First-principles data

| Compound | Space group | System | Method | Result | measured |
|---|---|---|---|---|---|
| hcp thulium | P6_3/mmc | - | revPBE+D3 | incompressibility 47 GPa | bulk modulus = 44.5 GPa (CRC handbook value) |
| Mg2Si | Fm-3m | - | r²SCAN+rVV10 | highest zone-center phonon frequency with LO-TO splitting 356 cm⁻¹; zone-centre longitudinal optic mode frequency 356 cm⁻¹ | zone-centre LO phonon = 350 cm⁻¹ (300 K, free-carrier Drude term subtracted, dispersive Fourier reflection spectroscopy) |
| KYbSiS4 | P21 | on the r2SCAN structure | r²SCANh | calculated direct gap Eg^dir 1.15 eV | - |
| yttrium nickel borocarbide | I4/mmm | - | PBEsol, at 300 K with vibrations, on the crystal relaxed again in that | volume 10.7 Å^3/atom | - |
| Ba3NiSb2O9 | P63mc | - | RPBE | volume 14.9 Å^3/atom | volume = 14.15 Å³/atom (diffraction) |
| α-trisodium hexafluoroaluminate | - | - | HSE06 | lattice constant a 5.414 angstrom; length of lattice vector b 5.624 angstrom; cell length c 9.483 angstrom; unit-cell angle β 124.69 deg | a = 5.392, b = 5.601, c = 7.756 Å (monoclinic alpha phase, powder, 5 K, P21/n setting, neutron diffraction, on the paper's own axes) |
| Ba3Bi2TeO9 | P-3c1 | - | PBE+D3 | lattice constant a 6.225 angstrom; cell length c 14.816 angstrom | a = 6.183, c = 14.864 Å (diffraction) |
| rock-salt EuTe | Fm-3m | - | rVV10 | incompressibility 37 GPa | bulk modulus = 40 GPa |
| orthorhombic yttrium orthoferrite | Pnma | - | PBE0 | lattice constant a 5.582 angstrom; length of lattice vector b 7.607 angstrom; cell length c 5.274 angstrom | a = 5.576, b = 7.6, c = 5.28 Å (powder XRD, on the paper's own axes) |
| anglesite (PbSO4) | Pnma | - | r2SCAN | ΔHf -1.56 eV/atom | formation enthalpy = -920 kJ/mol, or -1.59 eV/atom (orthorhombic) |
| KBO2 | R-3c | - | PBE0 | calculated direct gap Eg^dir 6.60 eV | - |
| sillenite-type bismuth silicon oxide | - | on the r2SCAN structure | QSGW | calculated direct gap Eg^dir 5.10 eV | - |